At the HSE03 level, SnGeO4 in Cmmm shows a theoretical smallest direct gap of 2.091 eV.
As measured, CuAlCl4 (P-42c) has an optical gap of 4.39 eV (powder, diffuse reflectance). At the PBE+D3(BJ) level, CuAlCl4 in P-42c shows a theoretical smallest direct gap of 2.740 eV.
In the lab, SnO2 (rutile, P42/mnm) shows a band gap of 3.5 eV. According to HSE06@PBE, SnO2 in I-4 has a theoretical smallest direct gap of 3.885 eV.
At the HSE06@PBE level, Cd4Te3Se in P-43m (+3% biaxial strain in the (111) plane) shows a theoretical smallest direct gap of 1.113 eV.
As measured, unstrained CuGaTe2 (chalcopyrite, I-42d) has a band gap of 1.23 eV. According to optB86b-vdW, chalcopyrite CuGaTe<sub>2</sub> (uniaxially strained by +0.75% along [001]) has a theoretical smallest direct gap of 0.146 eV.
According to r2SCAN+D3(BJ), Ga4Al2P3As3 in P3m1 (-1% uniaxial strain along [11-20]) has a theoretical smallest direct gap of 1.274 eV.
According to r²SCAN, CSiO<sub>4</sub> in P-3m1, trigonal has a theoretical smallest direct gap of 2.292 eV.
Measurements on unstrained GaN (P63mc) find a band gap of 3.39 eV (bulk). At the GW (G0W0 from PBEsol) level, wurtzite GaN in P63mc (+2.4% biaxial strain in the (10-10) plane) shows a theoretical smallest direct gap of 2.357 eV.